Simulation summary

[LAK] α-tin(II) sulfide: calculated band gap E_g = 1.46 eV [lab value: band gap = 1.1 eV (orthorhombic, approximate)]
[GGA-PBE] In1 N2 Sc1 in No. 156: calculated band gap E_g = 1.62 eV
[B3PW91] Ge1 Si6 Sn1 in No. 160, +3.6% biaxial (0001) strain at constant perpendicular cell length (remark: doubtful: the step to a band edge, which was taken from another method's bands, may not hold here): calculated band gap E_g = 0.96 eV
[WC] Al1 V1 in No. 187, +1.5% (0001) biaxial strain: calculated band gap E_g = 0.00 eV
[PW91] Ge1 Si4 in No. 166: calculated band gap E_g = 0.54 eV [lab value: Si0.8Ge0.2 (alloy, amorphous): optical gap = 1.62 eV (film, hydrogenated (a-Si1-xGex:H), glow discharge)]
[HSE] S8 Sn3 Zr1 in No. 6, lattice parameters set to TiSn3S8 values: calculated band gap E_g = 0.94 eV
[r²SCAN+D3(BJ)] AlPS2Te2 in C2, +3% biaxial strain in the (001) plane, other dimensions held: calculated band gap E_g = 0.87 eV
[GGA-PBE] WS2 (tungsten disulphide), free-standing 2D crystal: calculated band gap E_g = 1.83 eV
[r²SCAN] Ba4 O15 Pb1 Sn5 in No. 123: calculated band gap E_g = 1.68 eV
[r²SCAN] O8 Ti2 W1 Zr1 in No. 47: calculated band gap E_g = 0.00 eV
[HSE] HfSnSe2S2, sheet, +1.6% uniaxial strain in its plane, at right angles to a shortest lattice vector: calculated band gap E_g = 0.26 eV
[GLLB-SC] Al1 As3 Ga2 in No. 44, +1.6% biaxial (001) strain at constant perpendicular cell length: calculated band gap E_g = 1.27 eV
[HSE06@PBE] Al3 Ga1 N4 in No. 221, +2.25% biaxial (001) strain at constant perpendicular cell length: calculated band gap E_g = 2.70 eV [lab value: Al0.75Ga0.25N (alloy, wurtzite, P63mc): band gap = 5.25 eV (film, 300 K, deep-UV photoluminescence)]
[rVV10] KO3Br in R3m, +3% shear strain between [0001] and [11-20]: calculated band gap E_g = 3.53 eV
[LDA] Al7 In1 N8 in No. 8, lattice parameters set to GaAl7N8 values: calculated band gap E_g = 3.56 eV
[RPBE] Al1 In1 in No. 166, at 2 GPa: calculated band gap E_g = 0.00 eV
[TPSS] Ag1 Cu4 Ni1 in No. 6: calculated band gap E_g = 0.00 eV
[GGA-PBE] Ir2 Ni1 Ru1 in No. 156: calculated band gap E_g = 0.00 eV
[HSE] Cu4In3ScO8 in P2/m: calculated band gap E_g = 2.00 eV
[r²SCAN] H1 O2 Ta1 in No. 123: calculated band gap E_g = 1.47 eV
[GGA-PBE] rock-salt LiCl in Fm-3m, -1% biaxial strain in the (001) plane: calculated band gap E_g = 6.24 eV [lab value: unstrained LiCl (Fm-3m): band gap = 9.4 eV]
[HSE] In1 N3 Sc2 in No. 139: calculated band gap E_g = 1.63 eV
[HSE06@PBE] rhombohedral caesium germanium chloride, +1.5% uniaxial strain parallel to [1-100]: calculated band gap E_g = 2.83 eV
[LDA] CdBeSeTe in Pmm2: calculated band gap E_g = 1.01 eV